InGa₂Al₃N₆ (P3m1), biaxial ε∥ = -2.25%, (0001) plane
functional: DFT (PBEsol)
remark: without LO-TO splitting
highest optical phonon frequency at Γ: 849 cm⁻¹

CuSO₄ (C2/c)
functional: r2SCAN meta-GGA
largest atomic spin magnetic moment: 0.692 μB
median photon energy of the optical transitions: 10.10 eV
lab value: CuSO4 (Pnma): ordered moment 0.83 μB (for Cu, 4.2 K)

RbReO4 (I41/a)
functional: DFT (PBEsol)
V/N: 18.7 Å^3/atom

Na4HgP2 (R-3m), +0.75% uniaxial strain along [0001]
functional: DFT (PBEsol)
remark: without LO-TO splitting
highest optical phonon frequency at Γ: 334 cm⁻¹
lab value: unstrained Na4HgP2 (R-3m): highest zone-centre phonon 350 cm⁻¹ (powder, far-infrared absorption)

NpMn₂Ge₂ (I4/mmm)
functional: DFT (PBEsol)
remark: not the ground state
net spin moment: 1.45 μB/atom

Mg₂Hg₂STe₃ (P3m1)
functional: r2SCAN meta-GGA
bulk elastic modulus: 41 GPa

Sc4TiCd5 (P4/mmm)
functional: DFT (PBEsol)
V/N: 20.5 Å^3/atom

Ni₂GeS₄ (Fd3̄m)
functional: r2SCAN+SOC
V/N: 16.7 Å^3/atom

Sc2AsSb (P63/mmc)
functional: MACE-MPA-0 (machine-learned potential)
elastic modulus C44: 65.53 GPa
Poisson's ratio (Voigt–Reuss–Hill average): 0.232
longitudinal wave velocity of the polycrystalline aggregate: 5.104 km s⁻¹
polycrystalline transverse sound velocity: 3.015 km s⁻¹
Debye characteristic temperature from elastic data: 349.8 K

Ag₃AuIn₈ (Ibam)
functional: BEEF-vdW
remark: doubtful: it includes the strain energy of another functional's geometry
E_form: -0.02 eV/atom

Zr₄PtIn₃ (P4/mmm)
functional: rVV10
remark: doubtful: it includes the strain energy of another functional's geometry
E_form: -0.43 eV/atom

Ti₂MnAu₉ (P4/mmm)
functional: PET-OMat-S (machine-learned potential)
min. optical phonon freq. at Γ (imag. as negative): 18.80 cm⁻¹

TaFeTe₂ (P3m1), ↑↑ spin arrangement
functional: HSE06+D3(BJ)
net spin moment: 0.25 μB/atom

L12 TiCo₃, under uniaxial strain of +0.8% in the [111] direction
functional: r2SCAN meta-GGA
remark: doubtful
calculated band-gap energy: 0.00 eV

Y2Pd3ZnSi4 (P-4m2), -1% biaxial strain in the (001) plane
functional: r2SCAN+D3(BJ)
remark: doubtful
strain energy: 0.295 meV atom⁻¹

ErSeBr (Pmmn)
functional: r2SCAN+D3(BJ)
remark: not the ground state
largest atomic spin magnetic moment: 2.947 μB

Fr₃KBr₄ (Cmmm), under uniaxial strain of +3% in the [010] direction, other dimensions fixed
functional: DFT (PBEsol)
remark: doubtful
harmonic mean of the directional hole effective masses: 1.222 m0

Mg₂Sn₅S₅Se₂ (R3m), biaxial ε∥ = -1.6%, (101̄0) plane
functional: r2SCAN meta-GGA
V/N: 23.0 Å^3/atom

α-PbO2 (Pbcn)
functional: r2SCAN meta-GGA
a: 5.057 Å
lattice constant b: 5.957 Å
length of lattice vector c: 5.489 Å
density: 9.609 g/cm3
mean NN distance: 2.140 Å
lab value: a = 4.947, b = 5.951, c = 5.497 Å (diffraction, on the paper's own axes), density 9.67 g/cm³ (α)

PtNO₂F₆ (Cmmm), at 6 GPa
functional: HSE06+D3(BJ)
net spin moment: 0.10 μB/atom

HfZr₂Rh₃ (Immm), biaxial ε∥ = -1%, (001) plane
functional: SevenNet-0 (machine-learned potential)
strain energy: 1.541 meV atom⁻¹
average in-plane stress (σxx + σyy)/2 (tensile > 0): -1.319 GPa

NiAs-type PtSn (P63/mmc), +3.6% shear strain between [11-20] and [1-100]
functional: DFT (PBEsol)
DOS within ~0.2 eV of EF: 0.368 states/eV per atom
mean carrier speed at the Fermi energy: 9.679 10⁵ m/s
strain energy: 1.705 meV atom⁻¹
tangential stress: 0.842 GPa

Ti₄SnSb (P6̄m2)
functional: mBEEF
calculated band-gap energy: 0.00 eV

Hf₂NbSe₂Te₄ (P3m1)
functional: DFT-LDA
remark: doubtful: it includes the strain energy of another functional's geometry
E_form: -0.83 eV/atom